Computed values

Formula	Space group	Case	Theory	Calculated bandgap [eV]	observed
Ag2ZnI4	I-4	-	HSE06	3.16	-
LiRuIn₂	F-43m, #216	-	r²SCAN	0.00	-
Br₃Cl	Pma2, #28	-	HSE06	2.75	-
ThB₂C	Pmma, #51	-	GGA-PBE	0.00	-
SrIF	P4/nmm	-	HSE06	5.53	-
Zn₃F₇	I-4m2, #119	-	r2SCAN+rVV10	0.00	-
As₄S	Pmma, #51	-	HSE06	1.23	-
BaGeSiH	P4/nmm, #129	-	r²SCAN	0.00	-
Li₆NBr₃	R-3, #148	-	HSE06+D3	3.78	-
LiBeB₄N₅	Pbcm, #57	-	r2SCAN+rVV10	4.36	-
CsCu₂Cl₃	Cmcm, #63	-	HSE06	3.44	CsCu2Cl3 (Cmcm): optical gap = 4.33 eV (film, 90 K, optical absorption)
CsPdCl₃	Pm-3m, #221	non-spin-polarized	r2SCAN+rVV10	0.00	-
RbPdTlH₂	P-6m2, #187	-	r2SCAN+rVV10	0.00	-
AgMgVO₄	Cmcm, #63	-	HSE06	3.64	-
PbBiO₂Cl	Cmcm, #63	-	HSE06	3.16	optical gap = 2.45 eV (at an unstated temperature, by diffuse reflectance, on a powder)
Ge₂SiO₄(BO₃)	P1, #1	-	HSE06	5.20	-
LaOI	P4/nmm	-	HSE06	4.59	band gap = 4.82 eV (powder, diffuse reflectance)
Ba₃Ta₆Si₄O₂₆	P-62m, #189	-	HSE06	4.65	-
Rb₂TlGe₃F₉	P3m1, #156	-	r²SCAN	3.62	-
YHfF₇	P2₁, #4	-	DD-r2SCANH with spin-orbit coupling	12.83	-
Ti2Os	Cmcm	-	GGA-PBEsol	0.00	-
NaN₃	I4/mcm, #140	-	HSE06	4.96	-
La₂ZnO₂I₄	P-4m2, #115	-	HSE06	4.02	-
Mg₂ZnO₃	P-3m1, #164	-	HSE06	4.97	-